MS-PBEl run on InAg3 (I4/mmm, no. 139) finished: calculated band gap = 0.00 eV
LAK run on CuV3N (Pm-3m, no. 221), on the lattice of Co3CuN finished: calculated band gap = 0.00 eV
r2SCAN run on CoNb4 (I4/m, no. 87) finished: calculated band gap = 0.00 eV
r2SCAN run on Al2Cu3Ni (Cmmm, no. 65) finished: calculated band gap = 0.00 eV
HSE06+D3(BJ) run on SnTaSe4 (P2/m, no. 10) finished: calculated band gap = 0.00 eV
HSE06 run on Sn2V6O (P-3m1, no. 164) finished: calculated band gap = 0.00 eV
HSE06 run on majindeite (Mo3Mg2O8) (remark: doubtful: the cells may differ in a second way, such as a distortion that only some of them made, so their differences needn't come from the stated change) finished: calculated band gap = 1.93 eV
HSE06 run on ordered Cs0.75K0.25Au (Pm-3m, no. 221), on the lattice of Cs3RbAu4 finished: calculated band gap = 2.16 eV
HSE06 run on Pb2K2O3 (I2_13, no. 199) finished: calculated band gap = 2.41 eV
HSE06 run on CuPt7 (Fm-3m, no. 225) finished: calculated band gap = 0.00 eV
WC run on Mn6N (P-31m, no. 162), -0.8% biaxial strain in the (0001) plane finished: calculated band gap = 0.00 eV
PBEsol run on ordered In0.2Ga0.8Sb (Imm2, no. 44), on the lattice of InAl4Sb5 finished: calculated band gap = 0.00 eV
WC run on MgO (Fm-3m), +0.5% uniaxial strain along [111] finished: calculated band gap = 4.56 eV; vs experimental value: unstrained MgO (Fm-3m): band gap 7.77 eV (reflectance)
PBEsol run on CuPtBa2 (R3m, no. 160) finished: calculated band gap = 0.00 eV
HSE06 run on GeSi7 (Pmm2), +1% uniaxial strain along [001] finished: calculated band gap = 1.07 eV
r2SCAN+rVV10 run on GaInNAs (Pm, no. 6) finished: calculated band gap = 0.00 eV
r2SCAN+D3(BJ) run on WHgO4 (C2/c, no. 15) finished: calculated band gap = 2.68 eV
r2SCAN run on YCaS2 (P6_3/mmc, no. 194) finished: calculated band gap = 0.00 eV
HSE06 run on MnCaTe2O8 (C2/m, no. 12) (remark: doubtful: the cells may differ in a second way, such as a distortion that only some of them made, so their differences needn't come from the stated change) finished: calculated band gap = 1.24 eV
DSH run on tetragonal WO3 (P4/ncc, no. 130), +3% uniaxial strain along [110], other dimensions held finished: calculated band gap = 2.57 eV; vs experimental value: unstrained WO3 (monoclinic, P21/c): band gap 2.8 eV
HSE12 run on Ir3Nb (Pm-3m, no. 221), at 2 GPa finished: calculated band gap = 0.00 eV
HSE06 run on SrPbS2O8 (P-3m1) finished: calculated band gap = 5.47 eV
HSE06 run on ordered AlSb0.4As0.6 (Cm, no. 8) finished: calculated band gap = 1.56 eV
HSE06 run on Ni6BSn2 (Fm-3m, no. 225) finished: calculated band gap = 0.00 eV
HLE17 run on ordered In0.75Ga0.25N (R3m, no. 160) finished: calculated band gap = 0.29 eV
AM05+SOC run on Pb2RuBaO6 (R-3, no. 148), on the lattice of CaRuPb2O6 finished: calculated band gap = 0.00 eV
HSEsol+SOC run on La2GaSn2Ge (P-6m2) finished: calculated band gap = 0.00 eV
HISS+SOC run on Pb6S5Se (C2/m) finished: calculated band gap = 0.32 eV
revPBE0 run on Y4MgSe7 (Cm, no. 8) finished: calculated band gap = 2.07 eV
r2SCANh run on BiNa2CsBr6 (R3, no. 146), +1.2% biaxial strain in the (0001) plane finished: calculated band gap = 4.46 eV
LC-ωPBE run on LaKGe2O6 (Imm2, no. 44) (remark: doubtful) finished: calculated band gap = 7.83 eV
LAK run on Sb3AlN3P (P3m1, no. 156) (remark: doubtful: the gap is so narrow that the bands may be crossed or inverted) finished: calculated band gap = 0.14 eV